DFT results

formula & space group & case & method & remark & atomic volume [Å³ per atom] & experiment \\
\hline
beta-CuCNS & R3m, rhombohedral & -3% biaxial strain in the (10-10) plane & DFT-HSE06 & - & 17.6 & unstrained CuCNS (Pbca): volume 16.53 Å³/atom (diffraction) \\
Ge2Si3C2 & R3m & at 4.5 GPa & PET-OMat-S (machine-learned potential) & - & 14.6 & - \\
SrWF$_{6}$ & C2/m, monoclinic & - & DFT-r2SCAN & doubtful: it relaxed to a cell whose proportions differ from the given one's by over 8% & 14.1 & - \\
Ca$_{2}$Se$_{3}$ & P$\bar{1}$, triclinic & - & DFT-HSE06 & - & 26.5 & - \\
V$_{3}$Se & I$\bar{4}$2m, tetragonal & +4.5% uniaxial strain along [001] & DFT-HSE06 & - & 13.5 & - \\
MnFeCo$_{2}$Pb$_{2}$ & Pmc2$_{1}$, orthorhombic & - & DFT-PBEsol & - & 15.2 & - \\
Ti$_{4}$CoCu$_{8}$Al$_{3}$ & P4/mmm, tetragonal & -1.6% biaxial strain in the (001) plane & DFT-PBEsol & - & 13.0 & - \\
AgAlSiTe4 & I-4 & - & SCAN+rVV10 & - & 30.1 & - \\
Mo$_{2}$Co$_{5}$Rh & Amm2, orthorhombic & +1% biaxial strain in the (010) plane & DFT-PBEsol & - & 11.7 & - \\
Zr$_{2}$Ni$_{3}$Si$_{4}$ & P$\bar{3}$m1, trigonal & - & DFT-PBEsol & - & 15.2 & - \\
Co1 Ni1 Pt1 Si6 & #44 & - & MACE-MPA-0 (machine-learned potential) & - & 14.2 & - \\
La2Rh4PdAs3 & P-4m2 & - & DFT-PBEsol & - & 18.1 & - \\
AgCu$_{3}$Au$_{3}$In & P$\bar{6}$m2, hexagonal & at 9 GPa & DFT-PBEsol & - & 14.7 & - \\
vacancy-ordered double perovskite Rb$_{2}$SeBr$_{6}$ & - & at 2 GPa & DFT-r2SCAN & - & 30.1 & - \\
Fe5PtPdNi & Amm2 & +1% biaxial strain in the (001) plane & MACE-MPA-0 (machine-learned potential) & - & 13.0 & - \\
NbTi$_{2}$Si$_{3}$C$_{6}$ & P3m1, trigonal & - & DFT-r2SCAN & - & 11.9 & - \\
rocksalt niobium carbide & - & - & DFT-PBEsol & - & 11.0 & volume 11.16 Å³/atom (diffraction) \\
LiAgGe2 & P-6m2 & - & WC & - & 31.6 & - \\
BiScCl$_{6}$ & R$\bar{3}$, rhombohedral & - & DFT-PBEsol & - & 25.9 & - \\
ordered Sc$_{3}$Zn$_{0.5}$Hg$_{0.5}$N & R32, rhombohedral & - & DFT-PBEsol & - & 16.7 & - \\
Hf$_{2}$Ni$_{3}$CuAl$_{2}$ & P3m1, trigonal & at 9 GPa & SevenNet-0 (machine-learned potential) & - & 14.0 & - \\
MoRu$_{6}$Co$_{3}$ & P3m1, trigonal & +3% biaxial strain in the (10-10) plane & DFT-r2SCAN & - & 13.5 & - \\
ordered Ga$_{1.5}$Al$_{0.5}$NAs & P3m1, trigonal & - & DFT (LDA) & - & 16.0 & - \\
NiAg$_{4}$Al$_{5}$ & P3m1, trigonal & - & DFT-PBEsol & - & 15.5 & - \\
NpSbTe & P4/nmm, tetragonal & - & DFT-HSE06 & - & 29.1 & - \\
BaFe$_{4}$O$_{7}$ & P6$_{3}$/m, hexagonal & +1.5% uniaxial strain along [1-100] & DFT-r2SCAN & not the ground state & 13.5 & unstrained BaFe4O7 (P63/m): volume 13.27 Å³/atom (diffraction) \\
C$_{12}$H$_{11}$Cl$_{3}$CoN$_{6}$ & P$\bar{1}$, triclinic & - & r2SCAN+D3(BJ) & - & 11.7 & volume 11.87 Å³/atom (100 K, diffraction) \\
La4In5O13 & Pbam & - & DFT-PBEsol & - & 14.0 & - \\
ordered RuGe$_{0.5}$Si$_{0.5}$ & P2$_{1}$, monoclinic & +1.2% biaxial strain in the (010) plane & DFT-PBEsol & - & 13.7 & - \\
wurtzite magnesium selenide & P6$_{3}$mc, hexagonal & - & MN15 & - & 26.5 & - \\
InGaAlSb$_{3}$ & Cm, monoclinic & - & SevenNet-0 (machine-learned potential) & - & 27.8 & - \\
Sc$_{2}$TaCo & Imm2, orthorhombic & - & DFT-PBEsol & - & 17.6 & - \\